| Formula | Space group | Case | expt. | Functional | Remark | Result |
|---|---|---|---|---|---|---|
| Zr₃Ru₄Bi | R3̄m | (0001) surface plane | - | RPBE | - | adsorption energy of whole N2 in RPBE -0.92 eV |
| Gd₃Co | Pnma | - | volume = 26.57 Å³/atom (diffraction) | r²SCAN | - | volume 26.7 Å³/atom |
| Sc4SeS4 | I4/m | (001) surface | - | r²SCAN | - | adsorption energy of whole H2O in r2SCAN -0.83 eV |
| Sr₃SbO | Pm3̄m | - | - | r²SCAN | - | magnetic moment 0.00 μB/atom |
| Ca3PdAu2Sn3 | P-62m | - | - | r2SCAN+rVV10 | - | shear modulus 33 GPa; Young's modulus 85 GPa |
| Mg₄CrO₄N | I4/mmm | - | - | r2SCAN+rVV10 | - | density 4.13 g/cm³; energy above competing phases 56 meV/atom; cohesive energy 5.28 eV/atom |
| LiSrAs | Pnma | - | - | DD-RSH-CAM with spin-orbit coupling | - | calculated excess of the least direct gap over the band gap by DD-RSH-CAM 0.00 eV |
| Mg₄InPTe₄ | Cmc2₁ | start: r²SCAN | - | G0W0 from r2SCAN | - | least direct gap by G0W0 from r2SCAN 3.31 eV; excess of the least direct gap over the band gap by G0W0 from r2SCAN 0.00 eV |
| HfZr₂CN₂ | Immm | H in an interstitial position (Hᵢ) | - | r²SCAN | in a cell of 12 atoms | binding energy of one added H atom -1.43 eV; volume that one added H atom takes up 2.9 Å³ |
| KGd11BiCu3O24 | P1 | - | - | HSE | - | formation energy -2.61 eV/atom |
| Ta4Co8Ga3Al | I4/mmm | - | - | r²SCAN | - | root-mean-square Fermi velocity 4.95 10⁵ m/s; plasma frequency along a 3.05 eV; plasma frequency along b 3.05 eV; plasma frequency along c 2.99 eV |
| Ga₂SiSe | I4̄2d | (1 0 2) surface plane | - | r²SCAN | - | surface energy 0.78 J/m2 |
| Ni3SnGe2 | P6/mmm | - | - | r²SCAN | - | bulk modulus 143 GPa |
| Ba₃SrTi₆HO₁₃ | Cmmm | - | - | r²SCAN | - | formation energy -3.08 eV/atom |
| Nd₁₂ScMg₄₅ | R3m | H in an interstitial position (Hᵢ) | - | r²SCAN | 4f moments left out | binding energy of one added H atom 0.84 eV; volume that one added H atom takes up 1.3 Å³; change of the cell's net moment with one H atom added 0.72 μB |
| Sc₂O₃ | C2/m | - | Sc2O3 (Ia-3): formation enthalpy = -455.4 kcal/mol (298 K) | r2SCAN+rVV10 | - | formation energy -3.83 eV/atom |
| LaOs₂B₂ | Fddd | - | - | r²SCAN | - | bulk modulus 198 GPa |
| NiO | Fm3̄m | - | volume = 9.08 Å³/atom (diffraction) | r2SCAN, at 300 K with vibrations | - | volume at 300 K with vibrations by r2SCAN 9.13 Å³ per atom |
| Na3BiO4 | P2/c | (10-1) surface, against: water | - | band alignment in G0W0 (on r2SCAN's bands) | - | ionisation energy by G0W0 6.82 eV; electron affinity by G0W0 3.52 eV; margin for making hydrogen at pH 7 by G0W0 0.51 eV; margin for making oxygen at pH 7 by G0W0 1.57 eV; limiting margin for splitting neutral water by G0W0 at the most stable face 0.51 eV |
| HgBe₂Te₃ | Cmc2₁ | H in an interstitial position (Hᵢ) | - | the study of a defect (r2SCAN+rVV10, against HSE06's band edges) | - | defect's formation energy in mid-gap, under the growth that favours it 1.97 eV |
| BiMg₂O₂(PO₄) | Cmcm | - | - | r2SCAN+rVV10 | - | density 5.27 g/cm³; energy above competing phases -1 meV/atom; cohesive energy 5.21 eV/atom |
| Al₄Ge₃O₁₂ | C2/m | - | - | a search for surface states (r2SCAN) | - | calculated semilocal surface band gap 2.67 eV |
| AgNO₃ phase II | - | - | density = 4.35 g/cm³ (orthorhombic) | r2SCAN+rVV10 | - | density 4.62 g/cm³; energy above competing phases -66 meV/atom; cohesive energy 3.64 eV/atom |
| K₈Ag₈Mg₈HfSn₇O₃₂ | P1 | - | - | r2SCAN+rVV10 | - | formation energy -1.95 eV/atom |
| K₃Pt₃Si₂Bi | P6̄2m | - | - | GGA-PBEsol | - | density 8.28 g/cm³; states at Fermi level 0.44 per eV per atom |
| La₃Ni₂RuAl₃ | P6̄2m | - | - | r²SCAN | - | shear modulus 28 GPa; Young's modulus 74 GPa |
| Ba₈Ge₁₉WSi₁₂O₇₂ | Pm | - | - | r²SCAN | - | magnetic moment 0.00 μB/atom |
| Pt₃Ga₂Si₄ | C2/m | - | - | r²SCAN | - | volume 16.3 Å³/atom |
| YPaO₄ | R3̄m | - | - | r²SCAN | - | volume 13.0 Å³/atom |
| TlCuMg₂₄Cd₆S₃₂ | P4̄3m | - | - | r2SCANh | - | calculated band gap 1.31 eV |
| Ag₂S₅ | C2 | - | - | r2SCAN+rVV10 | - | density 4.26 g/cm³; energy above competing phases 103 meV/atom; cohesive energy 3.08 eV/atom |
| RbGaS₂ | C2/c | - | - | r²SCAN | - | shear modulus 17 GPa; Young's modulus 44 GPa |